Computed values

- AlN (aluminum nitride), Li(Al)-Y(Al) complex: PBE0 (remark: the host may rearrange around Li_Al–Y_Al(+2)) complex binding energy (positive if bound) for (Li(Al)-Y(Al))^{••} from Li(Al)^{•} + Y(Al)^{•} 0.93 eV
- MnN (Pmmn), (101) surface, ending in 3 Mn over 2 N: DFT (r2SCAN) half the trace of the surface stress tensor (tensile positive) -0.3 N/m
- HfZrO4 (Pc), Sr on Hf's site next to a vacancy of O, an ordered alloy: DFT (r2SCAN) charge-state transition level (0/-) referenced to the VBM 3.42 eV, charge-state transition level (-/2-) referenced to the VBM 4.02 eV, charge-state transition level (2-/4-) referenced to the VBM 4.55 eV
- BaCaPtAl (R3m): r²SCAN+rVV10 local magnetic moment on Ba 0.10 μ_B, local magnetic moment on Ca 0.03 μ_B, local magnetic moment on Pt 0.04 μ_B
- orthorhombic NbS8P2 (Cmce, No. 64): hybrid DFT (HSE06) computed electronic band gap of a single layer 2.35 eV
- tetragonal intermetallic RhAu2Zn3 (P4/mmm, No. 123), (101)-oriented surface, Zn-terminated, with Au beneath: DFT (r2SCAN) surface energy σ 1.3 J/m²
- hexagonal intermetallic Hf5NiSn3 (P63/mcm, No. 193), (0001)-oriented surface, Hf3Sn3-terminated, with Hf2Ni beneath: DFT (r2SCAN) work function Φ 4.3 eV
- gamma-Ge3N4, (110)-oriented surface, terminated by half a layer of N, with half a layer of Ge, half a layer of N and Ge2N2 beneath, from the bulk band edges: hybrid DFT (HSE06) IP 7.9 eV
- rocksalt KBr, V(Br)^{×}, q = 0, unpaired electrons: 1: hybrid DFT (HSE06) (remark: this method missed its lab check) formation energy relative to ½ Br2(g) 4.31 eV
- orthorhombic La2CrN4 (lanthanum chromium nitride) (Pnma, No. 62), (100)-oriented surface, La-terminated, with 2 N, N, Cr and LaN beneath: DFT (r2SCAN) occupied surface-state energy relative to the VBM 0.30 eV, half the trace of the surface stress tensor (tensile positive) 0.6 N/m
- tetragonal Ba2ZnF6 (barium zinc fluoride) (I4/mmm, No. 139), V(Ba): hybrid DFT (HSE06) charge-state transition level (0/2-) referenced to the VBM 0.75 eV, charge-state transition level (0/2-) under the CBM 6.58 eV
- hexagonal Nb10BaSiO19 (P63, No. 173), (0001)-oriented surface, terminated by half a layer of Ba, with 3 O beneath: DFT (r2SCAN) mean E_surf 1.38 J/m², occupied surface-state energy relative to the VBM 0.19 eV, lowest empty surface level below the bottom of the conduction band 0.18 eV, mean surface stress (f_xx + f_yy)/2 (tension positive) -0.1 N/m
- AlB2-type TaB2, (0001)-oriented surface, terminated by 2 B, with Ta beneath: DFT (r2SCAN) work function Φ 6.2 eV; vs lab value: TaB2 (P6/mmm): work function 4.09 eV (298 K)
- rhombohedral Ba3As2O8 (R-3m, No. 166), (0001)-oriented surface, Ba-terminated, with 3 O beneath, from the bulk band edges: hybrid DFT (HSE06) IP 5.7 eV
- monoclinic PdSe2, (001)-oriented surface, Se-terminated, with Pd beneath: DFT (r2SCAN) work function Φ 5.2 eV; vs lab value: PdSe2 (puckered pentagonal layered, Pbca): work function 4.88 eV (film, 20 layers, Kelvin probe force microscopy)
- orthorhombic Sr3WN4 (strontium tungsten nitride) (Pmn21, No. 31), N(i), in the growth that favours it most: r²SCAN with HSE06 band edges ΔH_f (E_F = E_VBM + E_g/2) 2.30 eV
- tetragonal TiBa2Si2O8 (P4bm, No. 100), H(i): r²SCAN with HSE06 band edges ZPL for capture of a valence-band hole (initial charge state -1) 4.12 eV, lattice relaxation energy for hole capture by the -1 charge state 2.82 eV, PL peak position for radiative hole capture by the -1 charge state 1.30 eV, luminescence band width at room temperature for capture of a hole by the defect with charge -1 0.96 eV
- SrCrF4 (I4/mcm), (101) surface, ending in F over Cr, from the bulk band edges: r²SCAN+U IP 5.3 eV
- monoclinic Sr6PdP (strontium palladium phosphide) (C2/m, No. 12): r²SCAN+rVV10 saturation magnetisation μ_0M_s 0.028 T, electron spin polarisation at ε_F -1 %
- cubic Li2MgSi (lithium magnesium silicide) (P-43m, No. 215), Fe(Mg), site 3c at 0 0.5 0.5, in the growth that favours it most: r²SCAN with HSE06 band edges ΔH_f (E_F = E_VBM + E_g/2) 1.09 eV
- C-type Y2O3, V(Y), site 8a at 0 0 0: r²SCAN with HSE06 band edges N_unpaired (q = -2) 1, N_unpaired (q = -3) 0.00
- hexagonal BaSi4O9 (P-6c2, No. 188), Si(i), in the growth that favours it most: r²SCAN with HSE06 band edges defect formation energy at the valence band maximum (q = +4) -5.51 eV, defect formation energy at the valence band maximum (q = +3) -3.51 eV, defect formation energy at the valence band maximum (q = +2) -2.06 eV, defect formation energy at the valence band maximum (q = +1) 0.90 eV, defect formation energy at the valence band maximum (q = 0) 5.47 eV, defect formation energy at the valence band maximum (q = -1) 10.46 eV
- rhombohedral Ca3SiO5: r²SCAN with HSE06 band edges (remark: only lower bounds; The perfect crystal gains by a distortion that a defect or a carrier set off in another calculation, so it is probably unstable at 0 K, and these numbers are for the undistorted form) p-type pinning energy E_pin(p) − E_VBM 0.73 eV, n-type Fermi-level limit below the conduction band edge 0.33 eV
- trigonal SrCaCu2As2 (strontium calcium copper arsenide) (P-3m1, No. 164), (0001)-oriented surface, terminated by half a layer of Ca, with CuAs beneath, from the bulk band edges: hybrid DFT (HSE06) (remark: The ionisation energy lies outside the usual range, so it may be wrong) E_vac − E_CBM 0.8 eV